Calculated properties

With CAM-B3LYP, we obtain for a cobalt-for-gold substitution in LaAuO₃ (space group P2₁/m) (1 in every 6 substituted) a theoretical widest gap in the density of states around E_F of 6.430 eV, a theoretical energy separation between the highest filled and lowest empty states of 6.430 eV, a total magnetization of the cell of 2 μ_B and a highest spin moment of any atom of 1.813 μ_B.
Calculations on Mg₃Cd₃Zn₂S₈ (space group P-4) with DD-r2SCANH yield a theoretical widest gap in the density of states around E_F of 3.915 eV and a theoretical energy separation between the highest filled and lowest empty states of 3.915 eV.
With DFT (LDA), we obtain for a nitrogen-for-oxygen substitution (2-fold site) in LiNbO₃ (space group Pm) (1 in every 18 substituted) (remark: doubtful) a theoretical widest gap in the density of states around E_F of 0.884 eV. Measurements on undoped LiNbO3 (R3c) find a band gap of 4.0 eV (approximate).
With DFT (r2SCAN), we obtain for a barium-for-potassium substitution in KNaPH (space group P3m1) (1 in every 18 substituted) a theoretical widest gap in the density of states around E_F of 1.502 eV and a theoretical energy separation between the highest filled and lowest empty states of 0.000 eV.
Calculations on a zirconium-for-lanthanum substitution in LaNiO₆At (space group P312) (1 in every 6 substituted) with hybrid DFT (HSE06) yield a theoretical widest gap in the density of states around E_F of 0.719 eV, a theoretical energy separation between the highest filled and lowest empty states of 0.000 eV, a total magnetization of the cell of 1 μ_B and a highest spin moment of any atom of 0.329 μ_B.
Calculations on a sheet of VCdI₄ with HSEsol yield a theoretical widest gap in the density of states around E_F of 2.305 eV, a theoretical energy separation between the highest filled and lowest empty states of 2.305 eV and a highest spin moment of any atom of 2.823 μ_B.
Calculations on the neutral oxygen self-interstitial in LaTaN₂O (space group Pbcm) (calculated in a cell of 40 atoms) with r2SCAN+D3(BJ) yield a theoretical widest gap in the density of states around E_F of 1.799 eV and a theoretical energy separation between the highest filled and lowest empty states of 1.799 eV. Measurements on undoped LaTaN2O (perovskite) find an optical gap of 2.0 eV (powder, 298 K, diffuse reflectance onset).
Calculations on neutral interstitial hydrogen in LaCrP₂O₈ (space group P-3) (calculated in a cell of 36 atoms) with PBE0 yield a theoretical widest gap in the density of states around E_F of 3.340 eV, a theoretical energy separation between the highest filled and lowest empty states of 3.340 eV, a total magnetization of the cell of 10 μ_B and a highest spin moment of any atom of 3.345 μ_B.
With hybrid DFT (HSE06), we obtain for a nitrogen-for-oxygen substitution (next to 2 Al and 1 V) in AlVO₄ (space group Pnc2) (1 in every 16 substituted) a theoretical widest gap in the density of states around E_F of 2.602 eV, a theoretical energy separation between the highest filled and lowest empty states of 2.602 eV, a total magnetization of the cell of 1 μ_B and a highest spin moment of any atom of 0.691 μ_B.
Calculations on a neutral vacancy on the oxygen sublattice (next to 3 Si and 1 Zn) in Zn₂GeSi₂O₈ (space group C2/m) (calculated in a cell of 39 atoms) with r2SCAN-L yield a theoretical widest gap in the density of states around E_F of 2.413 eV and a theoretical energy separation between the highest filled and lowest empty states of 2.413 eV.
Calculations on Sb substituting for S (site 3 of 3) in Rb2Ag4S3 (space group C2/m) (1 in 12) with hybrid DFT (HSE06) yield a theoretical widest gap in the density of states around E_F of 0.681 eV and a theoretical energy separation between the highest filled and lowest empty states of 0.000 eV.
With vdW-DF3-opt1, we obtain for Sr₂SnO₄ (space group P4₂/ncm) a theoretical widest gap in the density of states around E_F of 2.885 eV and a theoretical energy separation between the highest filled and lowest empty states of 2.885 eV. In experiments on Sr2SnO4 (Cmce), the optical gap is 4.6 eV (roughly, at an unstated temperature, by optical absorption).
With DFT (r2SCAN), we obtain for a gallium-for-cadmium substitution in CdCrF₆ (space group R-3) (1 in every 4 substituted) a theoretical widest gap in the density of states around E_F of 1.320 eV and a theoretical energy separation between the highest filled and lowest empty states of 0.000 eV.
Calculations on a neutral vacancy on the lanthanum sublattice in Ba₂La₂ZnW₂O₁₂ (space group R-3) (calculated in a cell of 38 atoms) with HSEsol yield a theoretical widest gap in the density of states around E_F of 2.176 eV, a theoretical energy separation between the highest filled and lowest empty states of 1.141 eV, a total magnetization of the cell of 3 μ_B and a highest spin moment of any atom of 0.812 μ_B. In experiments on undoped Ba2La2ZnW2O12 (R-3), the band gap is 3.75 eV (powder, diffuse reflectance).
With DFT-PBEsol, we obtain for wurtzite CdSe a theoretical widest gap in the density of states around E_F of 0.537 eV and a theoretical energy separation between the highest filled and lowest empty states of 0.537 eV. Experiment gives it a band gap of 1.73 eV (wurtzite, at Γ).
With DFT-PBEsol, we obtain for a neutral vacancy on the arsenic sublattice (site 3 of 4) in ordered InP₀.₅As₀.₅ (space group Cm) (calculated in a cell of 32 atoms) a theoretical widest gap in the density of states around E_F of 0.232 eV and a theoretical energy separation between the highest filled and lowest empty states of 0.000 eV.
Calculations on neutral antisite titanium on the vanadium sublattice in VTiTaO₆ (space group P4₂nm) (calculated in a cell of 36 atoms) with DFT (r2SCAN) yield a theoretical widest gap in the density of states around E_F of 1.469 eV and a theoretical energy separation between the highest filled and lowest empty states of 0.000 eV.
Calculations on Ba₂RuInO₆ (space group Fm-3m) with hybrid DFT (HSE06) (remark: not the ground state) yield a theoretical widest gap in the density of states around E_F of 2.388 eV, a theoretical energy separation between the highest filled and lowest empty states of 2.388 eV and a highest spin moment of any atom of 1.825 μ_B.
With DFT-PBEsol, we obtain for La₃Y₂LuO₉ (space group P3m1) a theoretical widest gap in the density of states around E_F of 3.644 eV and a theoretical energy separation between the highest filled and lowest empty states of 3.644 eV.
Calculations on a neutral vacancy on the iron sublattice in SrLaFeSnO₆ (space group Pc) (calculated in a cell of 40 atoms) with hybrid DFT (HSE06) (remark: not the ground state) yield a theoretical widest gap in the density of states around E_F of 1.196 eV, a theoretical energy separation between the highest filled and lowest empty states of 1.196 eV and a highest spin moment of any atom of 3.522 μ_B.
With hybrid DFT (HSE06), we obtain for ferroelectric LiTaO3 (space group R3c) a theoretical widest gap in the density of states around E_F of 5.413 eV and a theoretical energy separation between the highest filled and lowest empty states of 5.413 eV. Experiment gives it a band gap of 4.7 eV.
Calculations on a nitrogen-for-oxygen substitution (site 3 of 6) in CdSn₃Zn₂O₆ (space group Pm) (1 in every 12 substituted) with r2SCAN+D3(BJ) yield a theoretical widest gap in the density of states around E_F of 0.337 eV and a theoretical energy separation between the highest filled and lowest empty states of 0.000 eV.
Calculations on α-CuInSe₂ with revM06 yield a theoretical widest gap in the density of states around E_F of 2.346 eV and a theoretical energy separation between the highest filled and lowest empty states of 2.346 eV. In the lab, it shows a band gap of 1.0 eV (chalcopyrite, 298 K).
Calculations on Cu₂ZnI₄ (space group I-42m) with HISS yield a theoretical widest gap in the density of states around E_F of 3.597 eV and a theoretical energy separation between the highest filled and lowest empty states of 3.597 eV. In experiments on Cu2ZnI4 (I-42m), the band gap is 3.1 eV (film, optical absorption).